* ordered Ba₀.₅Sr₀.₅AuSi₂P₃ (Pm, no. 6): HSE highest Γ-point phonon frequency of the simulation cell 519.8 cm^-1, E_mix (ref. BaAuSi₂P₃ and SrAuSi₂P₃, both P21/m) 2.282 meV/atom
* SnZrHfS₆ (Cm, no. 8): rVV10 average volume per atom 23.4 Å³/atom
* TaNb3C2Se4 (Cm): DFT-LDA density of electronic states g(E) within roughly 0.4 eV on either side of the Fermi level 0.239 states/eV per atom
* WTa₂CN₂ (Cm, no. 8): SG4 formation energy -0.86 eV atom⁻¹
* ordered W₀.₄Mo₀.₆ (I4/mmm, no. 139): r2SCAN+D3(BJ)+SOC average volume per atom 15.6 Å³/atom
* Mg₂SiO₄ (magnesium orthosilicate) (Fd-3m, no. 227), uniaxial [111] strain of +1.5%: GGA-PBEsol average volume per atom 9.5 Å³/atom; vs experiment: unstrained Mg2SiO4 (Fd-3m): volume = 9.36 Å³/atom (diffraction)
* K₄H₂ClBr (P2/m, no. 10), ε_biax = -1.5% in the (001) plane: PBEsol+D3 energy relative to the unstrained structure 0.973 meV/atom, mean in-plane stress (negative in compression) -0.385 GPa
* SrBr2 (P42/mnm), on the lattice of CaBr2: HSE calculated smallest direct gap 6.044 eV